First-principles data

Compound	Symmetry	System	Functional	Remark	Result	experiment
Mg3Zr3Tl2	Amm2	-	DFT-LDA	-	near-Fermi-level density of states (DOS, window half-width ≈ 0.4 eV) 0.720 states/eV per atom	-
rh-indium oxide	-	(0001) surface, 4.9 Å film	GGA-PBE	-	computed band gap E_g 1.16 eV	bulk In2O3 (rhombohedral (corundum-type), from the matched diffraction card and hexagonal indexing, R-3c): optical gap 3.08 eV (powder, UV-visible absorption)
hexagonal indium monosulfide (InS)	P63/mmc, No. 194	atomically thin sheet, 2 layers	rev-vdW-DF2	-	harmonic average of the effective mass of holes over crystal directions 3.302 m_0	-
MoPt	Pmma	(100) surface, 11.3 Å film	GGA-PBE	-	surface formation energy 2.27 J/m2	-
tetragonal TaNiAl2 intermetallic	I-4m2, No. 119	(100) surface, 7.5 Å film	DFT-LDA	-	surface formation energy 2.10 J/m2	-
orthorhombic Zn6Cd2SeS5Te2	Cmm2, No. 35	-	PET-OMat-S (machine-learned potential)	-	B_0 55 GPa	-
galena (lead sulfide)	Fm-3m, No. 225	neutral S self-interstitial, 32-atom cell, Pb-rich	r2SCAN meta-GGA	doubtful: it includes the strain energy of another functional's geometry	E_form 2.98 eV	-
CdZn2STe2	Cm	neutral S vacancy, 36-atom cell, from the pure elements	DFT-LDA	doubtful: it includes the strain energy of another functional's geometry	E_form 3.61 eV	-
monoclinic magnesium cadmium zinc telluride (MgCdZn2Te4)	Cm, No. 8	-	GGA-PBEsol	doubtful	ε_s 10.6	-
monoclinic Ga2InP2As	Cm, No. 8	(010) surface, 8.0 Å film	r2SCAN meta-GGA	-	VBM depth below vacuum 5.44 eV	-
tetragonal magnesium chromate (MgCrO4)	I41/amd, No. 141	-	GGA-PBEsol	-	enthalpy of formation -2.15 eV/atom	MgCrO4 (phase not stated): formation enthalpy -321.1 kcal/mol, or -2.321 eV/atom (298 K)
hexagonal lanthanum monoiodide (LaI)	P63/mmc, No. 194	-	r2SCAN+rVV10	-	near-Fermi-level density of states (DOS, window half-width ≈ 0.2 eV) 0.473 states/eV per atom; mean Fermi speed 3.859 10⁵ m/s	-
1T-titanium diselenide	-	atomically thin sheet, 3 layers	optB86b-vdW	-	near-Fermi-level density of states (DOS, window half-width ≈ 0.2 eV) 0.296 states/eV per atom	-
gallium aluminum arsenide (GaAl2As3)	-	(010) surface slab, about 12 Å thick ({110} on the underlying cubic axes), with Sb for the outermost As	GGA-PBE	-	mean distance to the closest neighbouring atom 2.492 Å; out-of-plane distance between the outermost atoms 11.21 Å; distance from a substituted site to the nearest host atom in the film 2.611 Å	-
orthorhombic AgCu2Sn intermetallic	Cmcm, No. 63	-	MACE-MPA-0 (machine-learned potential)	without LO-TO splitting	highest phonon wavenumber at q = 0 (without LO–TO splitting) 174 cm^-1	-
trigonal magnesium zinc oxide (MgZnO2)	P3m1, No. 156	(11-20) surface, 9.8 Å film	HSE06 hybrid DFT	-	computed minimum vertical band gap 3.770 eV	MgZnO2 (alloy, P63mc): band gap 4.5 eV (film)